DFT results

AlPS4 [C2/m], neutral S vacancy (1-fold site), 48-atom cell, from the pure elements by SevenNet-l3i5+D3(BJ) (machine-learned potential) => formation energy 2.03 eV
Ti4VPd3 [P4/mmm], (110) surface, 10.2 Å film by DFT (r2SCAN) (remark: doubtful) => E$_{vac}$ − E$_{F}$ 4.00 eV
α-BiB$_{3}$O$_{6}$ by HSE06@PBE => calculated energy band gap 5.28 eV [observed: band gap = 4.55 eV (single crystal)]
orthorhombic Br1 Ca4 Sb1 Te2 [Cccm, No. 66] by DFT (PBEsol) (remark: doubtful) => electron band mass 0.28 m_e
rhombohedral Al(11$\bar{2}$0) slab [R$\bar{3}$m, No. 166], 11.4 Å thick film by SCAN+rVV10 => E$_{vac}$ − E$_{F}$ 4.23 eV [observed: Al (Fm-3m): work function = 4.17 eV (measured in UHV)]
hexagonal Na2 Nb1 S4 V1 [P$\bar{6}$m2, No. 187], neutral antisite S on the Na sublattice ($\mathrm{S_{Na}}$), 32-atom cell, μ$_{i}$ = μ$_{i}$(pure element) by AM05 (remark: doubtful: it includes the strain energy of another functional's geometry) => formation energy 2.01 eV
triclinic Hg2 In3 Li3 S2 Se6 [P1, No. 1] by DFT (r2SCAN) => formation energy from the elements -0.86 eV per atom
D022 TiAl3 [I4/mmm], In substituting for Ti, 1 in 16 by DFT (PBEsol) => electronic density of states near the Fermi level (within about 0.4 eV) 0.451 states/eV per atom
GaSF [Pnnm], sheet, 2 layers by DFT (LDA) => conduction band minimum below the vacuum level 5.31 eV
orthorhombic Bi1 Ge1 Y1(001) slab [Cmcm, No. 63], 6.2 Å thick film by DFT (PBEsol) => surface energy γ 0.94 J/m2
tetragonal S2 Ta3 [I4/mmm, No. 139], W at the Ta position (WTa) (10-fold site), 1/15 substitution by HSE06+D3(BJ) => electronic density of states near the Fermi level (within about 0.4 eV) 0.396 states/eV per atom
tetragonal As1 Ga3 P1 Sb1 [P$\bar{4}$m2, No. 115], Bi at the As position (BiAs), 1/4 substitution by hybrid DFT (HSE06) => calculated maximum gap around the Fermi energy 0.839 eV, calculated HOMO-LUMO gap 0.839 eV
Sr2Pt2Sn [C2/c], (100) surface, 9.8 Å film by DFT (r2SCAN) => E$_{vac}$ − E$_{F}$ 2.63 eV
RbKAlF5 [Pmmm], O substituting for F (2-fold site), 1 in 20 by LC-ωPBE (remark: doubtful) => calculated maximum gap around the Fermi energy 9.763 eV
tetragonal Au3 Ba2 Ga4 Ge1 [P$\bar{4}$m2, No. 115], neutral Au vacancy defect (VAu) (4-fold site), 30-atom cell, μ$_{i}$ = μ$_{i}$(pure element) by hybrid DFT (HSE06) (remark: doubtful: it includes the strain energy of another functional's geometry) => formation energy 0.79 eV
monoclinic ordered Ga$_{0.4}$Al$_{0.6}$As(010) slab [Cm, No. 8], 4.0 Å thick film by vdW-DF3-opt2 => calculated energy band gap 1.79 eV
monoclinic C7 Hf3 Nb3 Ti1 [Cm, No. 8], neutral C vacancy defect (VC) (site 4 of 7), 42-atom cell, μ$_{i}$ = μ$_{i}$(pure element) by DFT (PBEsol) => formation energy 0.62 eV
tetragonal Ca2 N1 Sb1 Sr1 [P4/mmm, No. 123] by PET-OMat-S (machine-learned potential) => bulk elastic modulus 52 GPa
monoclinic S8 Sn3 Ti1 [P2/m, No. 10], 2D slab, number of layers: 2 by TASK => conduction band minimum below the vacuum level 5.72 eV
chalcopyrite AgInSe$_{2}$ [I$\bar{4}$2d, No. 122], Cr at the In position (CrIn), 1/8 substitution by LC-ωPBE (remark: doubtful) => calculated maximum gap around the Fermi energy 1.841 eV, calculated HOMO-LUMO gap 0.000 eV [observed: undoped AgInSe2 (chalcopyrite, I-42d): band gap = 1.25 eV]
Zr5TiC6 [C2/m], (100) surface, 6.9 Å film by HISS (remark: doubtful: it includes the strain energy of another functional's geometry) => surface energy γ 1.69 J/m2
Co3Cu3Sn2 [Pmmm] by PBEsol+DMFT => largest paramagnetic-state d-shell local moment at long times 0.792 μ_B, largest instantaneous d-shell magnetic moment 1.518 μ_B, effective mass enhancement 2.132
Ag4GaSn [C2/m], neutral Ag interstitial, 24-atom cell by DFT (r2SCAN) => greatest distance moved by any host atom 2.274 angstrom
tetragonal Ga6 Sn1(100) slab [P4/nbm, No. 125], 8.6 Å thick film by HSE03 => calculated energy band gap 0.00 eV
tetragonal Au2 N1 Sr4(100) slab [I4/mmm, No. 139], 5.1 Å thick film by DFT (r2SCAN) => E$_{vac}$ − E$_{F}$ 2.55 eV
2H-NbS$_{2}$ [P6$_{3}$/mmc, No. 194], I at the S position (IS), 1/16 substitution by hybrid DFT (HSE06) (remark: doubtful: the cells may differ in a second way, such as a distortion that only some of them made, so their differences needn't come from the stated change) => electronic density of states near the Fermi level (within about 0.4 eV) 0.391 states/eV per atom
LaPTe [Pnma], (010) surface, 6.0 Å film by DFT (r2SCAN) => ⟨d$_{NN}$⟩ 2.755 angstrom, film thickness (nucleus to nucleus) 4.448 angstrom, shortest nearest-neighbor distance 2.189 angstrom
trigonal ordered Mg$_{0.5}$Zn$_{1.5}$RhSi [P3m1, No. 156], neutral Si vacancy defect (VSi) (site 1 of 2), 32 atoms per supercell by TPSS => electronic density of states near the Fermi level (within about 0.4 eV) 0.300 states/eV per atom
ScCuS2 [P3m1] by DFT (PBEsol) => volume 17.5 A^3/atom [observed: volume = 18.40 Å³/atom (diffraction)]
Pb4Sn2S2TeSe3 [Amm2] by EV93 (remark: doubtful: the cells may differ in a second way, such as a distortion that only some of them made, so their differences needn't come from the stated change) => calculated energy band gap 0.96 eV
PtAg3 [I4/mmm] by MACE-MPA-0 (machine-learned potential) => C$_{44}$ 53.53 GPa, Poisson's ratio (Hill) 0.350, longitudinal sound speed in the polycrystalline material 3.580 km s⁻¹, transverse acoustic velocity v$_{T}$ in polycrystalline form 1.721 km s⁻¹, θ$_{D}$ from elastic constants 223.0 K
CsNaPo [P4/nmm], (100) surface, 10.7 Å film by hybrid DFT (HSE06) => conduction band minimum below the vacuum level 1.91 eV